DFT results

ordered Cs$_{0.5}$Rb$_{0.5}$NiCl$_{3}$ (space group P$\bar{6}$m2) by PBEsol => volume 24.7 Å³ per atom
ordered Hf$_{0.75}$Zr$_{0.125}$Ti$_{0.125}$N (space group Fm$\bar{3}$m) by PBE => volume 11.5 Å³ per atom
TaMoAs4 (space group P1) by LDA => volume 17.0 Å³ per atom
rutile (TiO$_{2}$) by SevenNet-0 (machine-learned potential) => volume 10.7 Å³ per atom; vs experimental value: volume 10.39 Å³/atom (diffraction)
PaC$_{2}$ (space group I4/mmm) by PBEsol => volume 12.9 Å³ per atom
Sn$_{2}$RbKO$_{3}$ (space group R$\bar{3}$m) by PBEsol => volume 22.3 Å³ per atom
Cd$_{4}$AgCu$_{7}$ (space group Amm2) by PET-OMat-S (machine-learned potential) => volume 15.4 Å³ per atom
ordered BiSbSe$_{0.5}$Te$_{2.5}$ (space group C2/m) by SevenNet-0+D3(BJ) (machine-learned potential) => volume 31.7 Å³ per atom
InSc$_{2}$N$_{3}$ (space group I4/mmm) by PET-MAD-S 1.6+D3(BJ) (machine-learned potential) => volume 11.6 Å³ per atom
ordered NaTa$_{0.5}$Nb$_{0.5}$O$_{3}$ (space group R3) by r2SCAN+D3(BJ) => volume 12.6 Å³ per atom
Sc3Pb (space group I4/mmm) by PET-MAD-S 1.6 (machine-learned potential) => volume 23.7 Å³ per atom
Si$_{2}$CN$_{4}$ (space group Aea2) by PET-MAD-S 1.6+D3(BJ) (machine-learned potential) => volume 13.0 Å³ per atom
tetragonal TlSe (space group I4/mcm) by r2SCAN => volume 29.4 Å³ per atom; vs experimental value: volume 28.02 Å³/atom (diffraction)
PtPd (space group P4/nmm) by EAM (force field) => volume 14.8 Å³ per atom
Cd2SeTe (space group P3m1) by LDA => volume 30.5 Å³ per atom
BiLi$_{9}$Sb$_{2}$ (space group Immm) by SevenNet-l3i5+D3(BJ) (machine-learned potential) => volume 16.8 Å³ per atom
LiCuBr2 (space group P-4m2) by SevenNet-l3i5+D3(BJ) (machine-learned potential) => volume 21.6 Å³ per atom
Ni$_{3}$PtCo$_{3}$Fe (space group P4mm) by PBE => volume 11.7 Å³ per atom
Ni (space group Fm$\bar{3}$m) by AM05 => volume 10.3 Å³ per atom; vs experimental value: volume 10.94 Å³/atom (293 K, diffraction)
Al$_{3}$Cu (space group R$\bar{3}$m) by SevenNet-0 (machine-learned potential) => volume 15.2 Å³ per atom
Heusler SnFe$_{2}$Ti by SevenNet-0 (machine-learned potential) => volume 13.8 Å³ per atom; vs experimental value: volume 13.96 Å³/atom (diffraction)
Ag$_{4}$LiCl$_{5}$ (space group P$\bar{1}$) by MACE-MPA-0 (machine-learned potential) => volume 21.4 Å³ per atom
cubic SnBaO$_{3}$ by PW91 => volume 14.5 Å³ per atom; vs experimental value: volume 13.87 Å³/atom (diffraction)
Cu$_{2}$GeSe$_{4}$ (space group I$\bar{4}$2m) by PBEsol => volume 21.6 Å³ per atom
NiCoFeMn (space group Pmm2) by PET-OMat-S (machine-learned potential) => volume 10.7 Å³ per atom
HfI4 (space group P2/c) by PET-MAD-S 1.6+D3(BJ) (machine-learned potential) => volume 40.1 Å³ per atom; vs experimental value: HfI4 (C2/c): volume 40.23 Å³/atom (diffraction)
Ga2Sc2P3N (space group I4/mmm) by PBE => volume 16.6 Å³ per atom
Ga$_{4}$Ca (space group C2/m) by PBE => volume 20.7 Å³ per atom
GaAl$_{3}$BAs$_{5}$ (space group R3m) by PET-OMat-S (machine-learned potential) => volume 21.7 Å³ per atom
SrSbP (space group P4/nmm) by MACE-MPA-0 (machine-learned potential) => volume 29.5 Å³ per atom
ordered In$_{0.25}$Al$_{0.75}$P$_{0.5}$Sb$_{0.5}$ (space group Pmm2) by PET-MAD-S 1.6 (machine-learned potential) => volume 25.9 Å³ per atom
cubic perovskite KMnF3 (space group Pm-3m) by PBEsol => volume 14.4 Å³ per atom; vs experimental value: volume 14.70 Å³/atom (298 K, diffraction)